monoclinic AlAsGaN (space group Pc), on the lattice of AlGaNP | DFT (PBE) | density of electronic states g(E) within roughly 0.4 eV on either side of the Fermi level 0.137 states/eV per atom
tetragonal LaPt4Sn4Y (space group P4mm) | PET-MAD-S 1.6 (machine-learned potential) | average volume per atom 22.2 Å^3/atom
orthorhombic BaHfInSi2 (space group Cmmm), at 0.5 GPa | PET-MAD-S 1.6 (machine-learned potential) | average volume per atom 23.9 Å^3/atom
Hf3ZrN2 (space group Amm2) | PET-OMAD-S (machine-learned potential) | average volume per atom 15.2 Å^3/atom
orthorhombic Hf3O4Si (space group Imm2) | DFT (PBE) | density of electronic states g(E) within roughly 0.2 eV on either side of the Fermi level 0.465 states/eV per atom
tetragonal Na5NiO2S (space group P4/mmm) | DFT (PBEsol) | average volume per atom 18.4 Å^3/atom [measured: volume 18.99 Å³/atom (diffraction)]
tetragonal AlAs3Sb2 (space group I-4m2) | PBE+D3(BJ) | density of electronic states g(E) within roughly 0.2 eV on either side of the Fermi level 0.302 states/eV per atom
rhombohedral AlFeO3 (space group R32), at 2 GPa | DFT-LDA | largest local spin magnetic moment μ_spin 3.821 μ_B